Calculated properties

zincblende gallium(III) arsenide, +0.8% [110] uniaxial strain by r2SCAN0 -> calculated min. direct gap 1.835 eV; vs experiment: unstrained GaAs (F-43m): band gap = 1.5 eV (300 K)
NbTe4W, atomically thin sheet, biaxially strained in plane by +3% by PBE -> average nearest-neighbor distance 2.771 Å, geometric thickness (center to center of the outermost atoms) 3.710 Å, minimum first-shell distance around Nb 2.809 Å, maximum distance from Nb to its first-shell neighbors 2.853 Å
O6PbSrTi2 [No. 225], -1.5% [111] uniaxial strain by PBE -> calculated energy gap 1.8 eV; vs experiment: Pb0.5Sr0.5TiO3 (alloy): optical gap = 3.55 eV (film)
FeSi-type ruthenium monosilicide [No. 198], -3% [111] uniaxial strain by PET-OMat-S (machine-learned potential) -> average volume per atom 13 Å³/atom
MoO9Re2 [No. 123] by CHGNet 0.3.0 (machine-learned potential) -> c44 47.71 GPa, Voigt-Reuss-Hill Poisson ratio ν_VRH 0.290, longitudinal acoustic velocity (polycrystalline average) 7.265 km s⁻¹, speed of sound (shear waves, polycrystal) 3.950 km s⁻¹, Debye temperature derived from elastic moduli 546.4 K
AlInO3 [No. 155] by LDA -> c33 308.8 GPa, c44 89.13 GPa, Voigt-Reuss-Hill Poisson ratio ν_VRH 0.307, longitudinal acoustic velocity (polycrystalline average) 7.501 km s⁻¹, speed of sound (shear waves, polycrystal) 3.960 km s⁻¹, Debye temperature derived from elastic moduli 605.1 K
D022 TiAl3 [I4/mmm] by r2SCAN -> softest optical mode frequency at q = 0 (negative if unstable) 206.4 cm^-1
nitratine (NaNO3) [R-3c], -0.5% uniaxial strain along [11-20] by PBEsol -> conduction-band effective mass 2.44 m_e
hexagonal diamond (carbon) by B3LYP -> calculated energy gap 5.3 eV; vs experiment: C (diamond, Fd-3m): band gap = 5.4 eV (298 K)
BiGeInSe4 [No. 119] by r2SCAN -> density of states at the Fermi energy 0.168 states/eV per atom
AlCoMoTi [No. 47] by PBE -> a-axis length 3.205 Å, b 4.093 Å, c-axis length 4.283 Å, D_calc 6.788 g/cm^3, average nearest-neighbor distance 2.599 Å
ordered W0.375Mo0.625N [No. 6] by LDA -> average volume per atom 10 Å³/atom
CuKMoN2 [No. 115] by PBE (remark: doubtful: it includes the strain energy of another functional's geometry) -> E_f 0.1 eV per atom
LiNaSe [No. 216], (001) biaxial strain, ε∥ = -2.25%, ε⊥ = 0 by PBE (remark: without LO-TO splitting) -> maximum zone-center phonon frequency (no LO-TO splitting) 257 cm^-1
ordered Sc0.75In0.25N [No. 12] by rev-vdW-DF2 -> average volume per atom 12 Å³/atom
Cd3SeTe2 [Imm2], on the lattice of Hg3SeTe2 by PBE -> Debye temperature derived from elastic moduli 165.1 K
ordered CdS0.5Te0.5 [No. 156] by PET-OMAD-S (machine-learned potential) -> average volume per atom 29 Å³/atom
O9Pb3Ti2Zr [No. 35], strained +2.25% in shear between [010] and [100] by PBE (remark: doubtful) -> directional harmonic mean hole mass ⟨1/mh*⟩⁻¹ 0.610 m_e
B5N6Sc [No. 187] by LDA (remark: doubtful: it includes the strain energy of another functional's geometry) -> E_f -0.4 eV per atom
FIn2Sb [No. 129], cell parameters taken from In2AsF by PBE+D3 -> average DOS within approximately ±0.2 eV of the Fermi level 0.381 states/eV per atom
nickel (Ni) [No. 225] by PBE (remark: doubtful) -> average volume per atom 11 Å³/atom; vs experiment: volume = 10.94 Å³/atom (diffraction)
Cd3ZnI8, sheet by r2SCAN -> directional harmonic mean hole mass ⟨1/mh*⟩⁻¹ 0.530 m_e
TiF3 [Pm-3m] by PBEsol -> average volume per atom 15 Å³/atom; vs experiment: TiF3 (R-3c): volume = 14.53 Å³/atom (diffraction)
ordered HfBr1.5Cl1.5 [No. 8] by PBE+D3(BJ) -> minimum first-shell distance around Cl 2.462 Å, maximum distance from Cl to its first-shell neighbors 2.557 Å